With HSE06@PBE, we obtain for ordered In<sub>0.25</sub>Ga<sub>0.75</sub>Te<sub>0.5</sub>Se<sub>0.5</sub> in #156 (-0.8% equibiaxial strain in (0001)) a theoretical VBM–CBM gap of 1.1 eV.
Calculations on Mg<sub>2</sub>ZnO<sub>3</sub> in #164 (-0.75% equibiaxial strain in (0001)) with GW (G0W0@PBE) yield a theoretical VBM–CBM gap of 5.1 eV.
Calculations on Ga4PAsSb2 in Ama2 (on the lattice of In4PAsSb2) with r²SCAN yield a theoretical VBM–CBM gap of 0.0 eV.
With PBE+D3, we obtain for WZ indium arsenide (under an applied pressure of 3 GPa) a theoretical VBM–CBM gap of 0.0 eV. In the lab, InAs (wurtzite, P63mc) shows a band gap of 0.44 eV (nanostructure, 300 K, polarized photocurrent spectroscopy).
Calculations on 51R-silicon carbide with GFN1-xTB (tight binding) yield a theoretical VBM–CBM gap of 2.3 eV. Measurements on SiC (6H, P63mc) find a band gap of 2.9 eV.
With GW (G0W0@PBE), we obtain for Ge<sub>2</sub>Si in #119 (+2% equibiaxial strain in (001)) a theoretical VBM–CBM gap of 0.6 eV.
With LDA, we obtain for ScIn2AlO6 in P-6m2 a theoretical VBM–CBM gap of 2.3 eV.
With revTPSS, we obtain for Li<sub>2</sub>MnCoAs<sub>2</sub> in #115 (+2.4% (001) biaxial strain, out-of-plane dimension fixed) (remark: doubtful) a theoretical VBM–CBM gap of 0.0 eV.
With GGA-PBEsol, we obtain for beta-silicon nitride in #176 (under an applied pressure of 16 GPa) a theoretical VBM–CBM gap of 4.4 eV. In the lab, Si3N4 (amorphous) at ambient pressure shows a band gap of 5.0 eV (approximate value).
Calculations on beryllium platinum selenide (BePtSe3) in Cmcm, no. 63 (at 4 GPa) with GGA-PBE yield a theoretical VBM–CBM gap of 0.0 eV.
With SCAN, we obtain for zinc selenide in #181 a theoretical VBM–CBM gap of 1.2 eV. In experiments on ZnSe (F-43m), the band gap is 2.58 eV (298 K, direct).
With HSE06@PBE, we obtain for Mg<sub>3</sub>PAs in #25 a theoretical VBM–CBM gap of 1.9 eV.
Calculations on Ga<sub>2</sub>ScIn<sub>3</sub>N<sub>6</sub> in #5 with HSE yield a theoretical VBM–CBM gap of 2.0 eV.
With GFN1-xTB (tight binding), we obtain for ordered W<sub>0.5</sub>Mo<sub>0.5</sub>SSe in #8 (under uniaxial strain of +1.2% in the [001] direction) (remark: doubtful: it relaxed to a cell whose proportions differ from the given one's by over 8%) a theoretical VBM–CBM gap of 1.2 eV. In the lab, W0.5Mo0.5SSe (alloy, P63/mmc) shows an optical gap of 1.74 eV (nanostructure, UV-Vis absorbance).
Calculations on TiSi<sub>2</sub>O<sub>6</sub> in #21 with HSE yield a theoretical VBM–CBM gap of 5.9 eV.
With PBEsol+U, we obtain for zinc-blende ZnS in #216 a theoretical VBM–CBM gap of 2.2 eV. In the lab, it shows a band gap of 3.7 eV (sphalerite, 0 K).
Calculations on ordered CuInS<sub>1.5</sub>Se<sub>0.5</sub> in #5 with GGA-PBEsol (remark: doubtful: the gap is so narrow that the bands may be crossed or inverted) yield a theoretical VBM–CBM gap of 0.0 eV. In the lab, CuInS1.5Se0.5 (alloy, I-42d) shows a band gap of 1.3 eV (film, spray pyrolysis).
Calculations on TaSbO<sub>5</sub> in #63 with HSE yield a theoretical VBM–CBM gap of 2.7 eV.
With LDA, we obtain for ordered Mn<sub>2</sub>Ga<sub>0.5</sub>Al<sub>0.5</sub>B<sub>2</sub> in #12 (+1.5% equibiaxial strain in (010)) a theoretical VBM–CBM gap of 0.0 eV.
Calculations on Ta<sub>6</sub>CN<sub>2</sub> in #149 (uniaxially strained by +2.4% along [0001], zero transverse strain) with LDA yield a theoretical VBM–CBM gap of 0.0 eV.
Calculations on rorisite (CaFCl) with GGA-PBE yield a theoretical VBM–CBM gap of 5.7 eV.
With GGA-PBEsol, we obtain for CoNi<sub>3</sub>Ge<sub>2</sub>Si<sub>2</sub> in #25 (under uniaxial strain of -1.2% in the [010] direction) a theoretical VBM–CBM gap of 0.0 eV.
Calculations on ordered W<sub>0.5</sub>Mo<sub>0.5</sub>S<sub>1.5</sub>Se<sub>0.5</sub> in #156 (+3% equibiaxial strain in (0001)) with HSEsol yield a theoretical VBM–CBM gap of 1.0 eV.
With LDA, we obtain for IrCo<sub>3</sub> in #166 a theoretical VBM–CBM gap of 0.0 eV.